Computed values

When B1 O4 P1 [P1, No. 1] (-3% biaxial strain parallel to (001)) is calculated with HSE06@PBE, the calculated energy gap is 7.72 eV.
We ran DFT-PBEsol on Al1 Ga3 Mg2 O8 [R-3m, No. 166] and found that its density ρ is 4.791 g/cm³, its average distance from each atom to its closest neighbor is 1.954 Å, its cell parameter a is 5.888 Å, its lattice constant c is 14.30 Å and its average nearest-neighbor distance at the 6-coordinate Al site is 1.938 Å.
When CdZn4STe4 [Imm2] is calculated with DFT-PBE, the E_f is -0.51 eV/atom.
We ran DFT-PBE on CuCr4AlTe8 [F-43m] (-1.2% uniaxial strain along [110]) and found that its magnetization M is 0.85 μB/atom.
We ran AM05 on Sr2ZrPbO6 [P4/mmm] (remark: doubtful) and found that its hole effective mass (harmonic mean over directions) is 0.569 mₑ.
When Ba1 Ga1 Mg14 [Amm2, No. 38] (+1% biaxial strain parallel to (010)) is calculated with DFT (r2SCAN), the density of states N(E) averaged over approximately EF ± 0.4 eV is 0.454 states/eV per atom, the strain energy is 0.774 meV per atom and the ⟨σ∥⟩ (tension positive) is 0.484 GPa.
We ran DFT-PBE on C2 N3 Ta3 Zr2 [I4mm, No. 107] and found that its E_f is -1.03 eV/atom.
We ran DFT-PBE on WVSi [I4mm] and found that its density of states N(E) averaged over approximately EF ± 0.2 eV is 0.822 states/eV per atom and its average vF is 3.647 10⁵ m/s.
We ran DFT-PBEsol on Cd1 O12 Pb1 Sb4 [P-31m, No. 162] and found that its hole effective mass (harmonic mean over directions) is 1.399 mₑ.
We ran revPBE on Ge1 Si1 [P63/mmc, No. 194] (remark: doubtful: it includes the strain energy of another functional's geometry) and found that its E − E(Imm2) is 351.8 meV per atom.
We ran PBE+D3(BJ) on Hf1 Se8 Zr3 [P-3m1, No. 164] and found that its volume per atom is 24.3 Å3/atom.
When Co5 Pd3 [Pm, No. 6] (-1% biaxial strain parallel to (100)) is calculated with DFT-PBEsol, the volume per atom is 12.0 Å3/atom.
When Mo1 O6 W1 [P4/mmm, No. 123] is calculated with DFT (r2SCAN), the cell parameter a is 3.801 Å, the lattice constant c is 7.602 Å, the density ρ is 5.682 g/cm³, the average distance from each atom to its closest neighbor is 1.899 Å, the shortest W–neighbor distance in the first coordination shell is 1.900 Å and the longest W bond length in the first coordination shell is 1.905 Å.
When Si3 Sn1 [P3m1, No. 156] (uniaxial [1-100] strain of +2.4%) is calculated with mBJ+SOC, the calculated lowest direct bandgap is 0.351 eV.
We ran BLYP on Co3 Fe1 Ni3 Pt1 [P-4m2, No. 115] and found that its E_f is -0.04 eV/atom.
We ran MS2 on Cd1 In4 O8 Zn1 [F-43m, No. 216] and found that its CBM effective mass is 0.18 mₑ.
We ran MACE-MPA-0 (machine-learned potential) on Ag2 Nb1 O6 Ta1 [P4/m, No. 83] and found that its softest optical mode frequency at q = 0 (negative if unstable) is -159.5 cm⁻¹.
When LiCuCl2 [P4/mmm] is calculated with DFT-PBE, the volume per atom is 17.0 Å3/atom.
When Ge2CO6 [C222] (on the lattice of Si2CO6) is calculated with PW91, the CBM effective mass is 0.52 mₑ.
When PtO2 [P63mc] (-2% uniaxial strain along [1-100]) is calculated with PBE+D3(BJ), the calculated energy gap is 1.35 eV. Measurements on PtO2 (P-3m1) find a band gap of 1.3 eV (film, optical).
When a sheet of Pb2SSe (+2% biaxial strain in its plane) is calculated with DFT-PBEsol (remark: doubtful), the valence band maximum below the vacuum level is 4.56 eV.
We ran DFT-PBEsol on Al1 Ni1 Y1 [P-62m, No. 189] and found that its density of states N(E) averaged over approximately EF ± 0.2 eV is 0.752 states/eV per atom.
When B2 Si1 V5 [I4/mcm, No. 140] (-1% biaxial strain parallel to (001)) is calculated with DFT (r2SCAN), the volume per atom is 10.9 Å3/atom. As measured, unstrained B2 Si1 V5 (I4/mcm) has a volume of 11.38 Å³/atom (diffraction).
We ran PW91 on TaMo [Cmmm] (+1.5% biaxial strain in the (100) plane) and found that its density of states N(E) averaged over approximately EF ± 0.2 eV is 0.740 states/eV per atom and its average vF is 6.427 10⁵ m/s.